Simulation summary

compound  space group  case  observed  functional  remark  volume [Å³/atom]
AgAuGa2Te8  P-1  -  -  HISS  doubtful: it relaxed to a cell whose proportions differ from the given one's by over 8%  30
CdGa4Bi4Se  R3m, no. 160  -  -  PET-OMat-S (machine-learned potential)  -  33
CaZrN2  I4_1/amd, no. 141  -  -  HSE  -  13
P  Pa-3  at 1.5 GPa  P (Cmce) at ambient pressure: volume 19.03 Å³/atom (293 K, diffraction)  rev-vdW-DF2  -  14
ordered Hf0.75Ti0.25TaSi  Amm2, no. 38  +1% biaxial strain in the (001) plane  -  HSE  -  17
Rh2CoGe  I4/mmm, no. 139  -  -  PET-OMat-S (machine-learned potential)  -  13
K2NiF4-type Ca2GeO4  -  -  Ca2GeO4 (Pnma): volume 14.46 Å³/atom (295 K, diffraction)  GGA-PBEsol  -  12
Hf2NbMo3  R-3m, no. 166  +1% biaxial strain in the (0001) plane  -  r²SCAN  -  19
ScIn2SiS2  C2/c, no. 15  at 1 GPa  -  GGA-PBEsol  -  21
Ni2GeO4  Fd-3m  -  -  vdW-DF2  -  11
CoPt2Ni5  I4/mmm, no. 139  -  -  EAM (force field)  -  12
TaNb5P6  Amm2  -1% biaxial strain in the (100) plane  -  GGA-PBEsol  -  15